PBE gives Cd2HfPbO6 (I4/m) a formation energy of -1.6 eV/atom. PBE predicts that a sheet of VAsCl has a mean distance to the nearest neighbour of 2.451 Å, a height between the outermost atoms of 3.443 Å, a lattice constant a of 3.107 Å and a mean distance from the Cl site to its 3 nearest neighbours of 2.374 Å. PBEsol gives CeLaCo2Si2 (P4mm, no. 99) (+0.5% biaxial strain in the (001) plane) a magnetic moment of 0.2 μB/atom. GFN1-xTB (tight binding) gives ordered AlSb0.25As0.75 (P-43m, no. 215) (+2.25% biaxial strain in the (001) plane) a volume of 23 Å³/atom. PBEsol predicts that YSc2N3 (I4/mmm, no. 139) (+1.6% biaxial strain in the (001) plane) has an energy relative to the unstrained cell of 7.701 meV/atom and a mean in-plane stress, positive in tension of 6.192 GPa. optB88-vdW predicts that ordered Ta1.5Nb0.5TiC3 (C2, no. 5) has a calculated band gap of 0.0 eV. PBEsol gives ZrTaPtZn (P4mm) a formation energy of -0.3 eV/atom. HSE06@PBE gives ordered ZnGa0.5Al1.5O4 (Cm, no. 8) a calculated smallest direct gap of 4.069 eV. PBEsol gives CdCo4O5 (I-4m2, no. 119) a magnetic moment of 1.1 μB/atom. PBEsol gives ordered In0.5Ga0.5N (P3m1, no. 156) (remark: without LO-TO splitting) a highest zone-center phonon of 647 cm-1. PBE predicts that ordered Hf0.5Zr0.5C (R-3m, no. 166) has a volume of 13 Å³/atom. rev-vdW-DF2 predicts that V2WHf2C5 (R-3m) has a density of states within about 0.2 eV of the Fermi level of 0.326 states/eV per atom. PBEsol predicts that ordered W0.25Mo0.75 (P2/m, no. 10) (-2.4% uniaxial strain along [001]) has a calculated band gap of 0.0 eV. PBEsol gives NaYSi2O6 (P4/mmm) (at 4 GPa) a lattice constant a of 3.529 Å, a lattice constant c of 7.142 Å, a density of 4.929 g/cm³, a mean distance to the nearest neighbour of 1.900 Å and a mean distance from the Si site to its 6 nearest neighbours of 1.778 Å. PBEsol predicts that ZrNiGe2Si2 (C2, no. 5) has a density of states within about 0.2 eV of the Fermi level of 0.507 states/eV per atom. LDA predicts that zinc telluride (P63mc, no. 186) has a volume of 28 Å³/atom. Experimentally, ZnTe (F-43m) has a volume of 28.22 Å³/atom (diffraction).